Simulation summary

RbLi₂BaSe₄ (space group I4mm)
functional: r²SCAN
theoretical band gap: 0.00 eV

ordered RbTa₀.₅Nb₀.₅O₃ (space group P4/mmm), strained +3.6% in shear between [110] and [001]
functional: PBE
energy relative to the unstrained cell: 5.738 meV/atom
shear stress: 3.789 GPa

4H-SiC, uniaxially strained by +0.8% along [11̄00]
functional: Vashishta (force field)
remark: without LO-TO splitting
highest zone-center phonon: 1044 cm⁻¹
experimental value: unstrained SiC (3-layer polytype, F-43m): highest zone-centre phonon 795 cm⁻¹ (Raman)

ordered W₀.₅Mo₀.₅S₂ (space group R3m)
functional: optB88-vdW
volume: 18.3 Å³ per atom

Cd₄SbB₃O₁₀ (space group Cm)
functional: PBE+D4
hole mass (harmonic mean over directions): 2.507 m_e

TiRuIr₂O₈ (space group Pmmm)
functional: MACE-MPA-0 (machine-learned potential)
volume: 11.0 Å³ per atom

Ti2CrN3 (space group Immm), +1.5% shear strain between [100] and [010]
functional: PET-OMat-S (machine-learned potential)
energy relative to the unstrained cell: 0.719 meV/atom
shear stress: 1.671 GPa

ordered Sb₂S₁.₅Se₁.₅ (space group Pm), (001) in-plane biaxial strain of +2.4%
functional: PBE+D3(BJ)
lattice constant a: 11.40 Å
lattice constant b: 4.009 Å
lattice constant c: 11.17 Å
density: 5.338 g/cm³
mean distance to the nearest neighbour: 2.605 Å
shortest distance from Sb to its first shell of neighbours: 2.486 Å

SnBiSbS₄, atomically thin sheet
functional: PBE
theoretical band gap: 0.69 eV

LiC6 (space group P6/mmm), +3% biaxial strain in the (0001) plane
functional: GFN1-xTB (tight binding)
remark: without LO-TO splitting
highest zone-center phonon: 1188 cm⁻¹
experimental value: unstrained LiC6 (P6/mmm): highest zone-centre phonon 1595 cm⁻¹ (Raman)

ordered W₀.₅Mo₀.₅Al₅ (space group P312), uniaxially strained by -0.75% along [11̄00]
functional: PET-OMat-S (machine-learned potential)
volume: 15.3 Å³ per atom

TiW (space group Cmmm), (001) in-plane biaxial strain of +2%
functional: PBEsol
lattice constant a: 3.204 Å
lattice constant b: 4.609 Å
lattice constant c: 4.305 Å
density: 12.10 g/cm³
mean distance to the nearest neighbour: 2.683 Å
shortest distance from Ti to its first shell of neighbours: 2.683 Å

CsPbBrCl₂ perovskite (space group P4/mmm), (100) in-plane biaxial strain of -3%
functional: GW (G₀W₀@PBE)
theoretical band gap: 2.67 eV
experimental value: unstrained CsPbBrCl2 (alloy, Pnma): band gap 2.88 eV

CaMnBi₂ (space group I4̄m2)
functional: PET-OMat-S (machine-learned potential)
formation energy: -0.22 eV per atom

ordered Ge₀.₇₅Sn₀.₂₅ (space group Fm3̄m)
functional: rSCAN
volume: 20.7 Å³ per atom

ordered Sr₀.₅Ca₀.₅H₂ (space group Cmc2₁), at 2 gigapascals
functional: HSE06
theoretical smallest direct gap: 3.188 eV